GeSiO4 [P21], (001) surface, 21.4 Å film by HSE06@PBE → theoretical min. direct gap 4.472 eV
2H-copper(I) gallium oxide (101̄0) surface [P6₃/mmc], 7.6 Å slab by B3LYP+D4 → theoretical min. direct gap 3.252 eV [observed: bulk CuGaO2 (Pna21): band gap 1.47 eV (powder, diffuse reflectance absorption edge)]
TlI [Fm-3m], (110) surface, 12.6 Å film by PBE0@PBE → theoretical min. direct gap 3.499 eV [observed: bulk TlI (Cmcm): band gap 2.8 eV]
corundum-type In2O3 [R-3c] by HSEsol → theoretical min. direct gap 2.369 eV [observed: In2O3 (cubic, Ia-3): band gap 2.8 eV]
RbF (rubidium fluoride), (001) thin film, roughly 11 Å in thickness, outermost Rb sites occupied by Ag by HSE → theoretical min. direct gap 4.510 eV
Na₃AsS₄ (sodium tetrathioarsenate) [I4̄3m], (001)-oriented surface, 7.0 Å slab by LDA → theoretical min. direct gap 2.038 eV
Al₄GeO₈ (001) surface [C2/m], 7.6 Å slab by HSE06@PBE → theoretical min. direct gap 3.406 eV
Bi₂O₂S (bismuth oxysulphide) [I4/mmm], (101)-oriented surface, 7.4 Å slab by HSE06@PBE → theoretical min. direct gap 2.853 eV
wurtzite HgS [P63mc], (10-10) surface, 3.6 Å film by r2SCAN+D4 → theoretical min. direct gap 1.164 eV [observed: bulk HgS (hexagonal, P3121): band gap 2.0 eV (300 K)]
ordered In₀.₅Ga₀.₅As (112̄0) surface [P3m1], 10.4 Å slab by r2SCAN0 → theoretical min. direct gap 2.432 eV [observed: bulk In0.5Ga0.5As (alloy, F-43m): band gap 0.81 eV]
B2NP [P3m1], (11-20) surface, 5.8 Å film by revPBE → theoretical min. direct gap 1.120 eV
ZrSiC₂ (112̄0) surface [P6₃mc], 8.2 Å slab by HSE06@PBE → theoretical min. direct gap 1.760 eV